Computed values

PBE+U run on silver cadmium vanadium oxide (AgCdVO4) [Pnma], -2.4% uniaxial strain along [001] finished: conduction-band effective mass = 0.94 m₀
DFT-LDA run on barium manganese sulfide (BaMnS3) [P63/mmc] finished: near-Fermi-level density of states (DOS, window half-width ≈ 0.2 eV) = 0.368 states/eV per atom, electron spin polarization in an energy window around EF = 9.37 %, largest local magnetic moment (spin contribution) = 2.560 Bohr magnetons
r2SCAN+rVV10 run on In3GaSe3S [P3m1] finished: lowest optical phonon frequency at Γ (imaginary shown as negative) = 18.68 1/cm
r2SCAN meta-GGA run on scandium telluride (ScTe) [P63/mmc] finished: lattice parameter along the a axis = 4.136 Å, cell parameter along the c axis = 13.77 Å, ρ = 5.619 g/cm³, mean nearest-neighbour distance = 2.923 Å, shortest center-to-vertex distance in the Sc coordination polyhedron = 2.902 Å, first-shell Sc bond distance (max.) = 2.986 Å [measured: a = 4.097, c = 13.602 Å (293 K, diffraction); ScTe (hexagonal, P63/mmc): density = 5.65 g/cm³ (298 K)]
PET-MAD-S 1.6 (machine-learned potential) run on indium thallium carbide (InTl3C3) [P-6m2] finished: volume = 20.0 Å^3/atom
GGA-PBE run on nickel aluminum antimonide (Ni2AlSb) [P4mm], -3% biaxial strain in the (100) plane (remark: doubtful) finished: strain energy = 11.27 meV atom⁻¹
GGA-PBE run on magnesium mercury zinc telluride (MgHgZn2Te4) [P-4m2], -2.25% uniaxial strain along [100] (remark: without LO-TO splitting) finished: top zone-centre optical mode = 275 1/cm
HSE06 hybrid DFT run on manganese zinc sulfide (MnZnS2) [Cm] finished: largest local magnetic moment (spin contribution) = 4.350 Bohr magnetons